## Pd (Fm-3m), (111) surface
r2SCAN results
electron work function: 5.23 eV
expt.: work function = 5.68 eV (single crystal, (111) face, photoelectron threshold yield in ultrahigh vacuum)

## tantalum tungsten carbide (Ta2WC3) (Immm), (130) surface
r2SCAN results
electron work function: 3.87 eV

## rhodium bismuth antimonide (RhBiSb) (P2_1/c), (100) surface
r2SCAN results
electron work function: 4.46 eV

## Ti-Mo-Ru compound Ti3Mo2Ru2 (R-3m), (11-20) surface
r2SCAN results
electron work function: 4.42 eV

## Ti4VC4N(310) (I4/m)
r2SCAN results
electron work function: 4.00 eV

## Cu2Sb-type MnAlGe (P4/nmm), (110) surface
r2SCAN results
electron work function: 4.10 eV

## Zr3AlGe2Si3 (Fdd2), (010) surface
r2SCAN results
electron work function: 3.37 eV

## Ir-Cu-Al compound Ir3CuAl4 (Im-3m), (211) surface
r2SCAN results
electron work function: 4.83 eV

## Ti-Ir-Pt-Zn compound Ti2Ir2PtZn (Cmmm), (111) surface
r2SCAN results
electron work function: 4.07 eV

## Fe-Ni compound Fe3Ni (Cmmm), (112) surface
r2SCAN results
electron work function: 4.85 eV

## lutetium nickel silicide (LuNiSi2) (Cmcm), (131) surface, NSP calculation
r2SCAN results
electron work function: 4.20 eV

## rhodium zinc tin germanide (Rh4Zn2SnGe) (P4/mmm), (111) surface
r²SCAN+rVV10 results
electron work function: 4.61 eV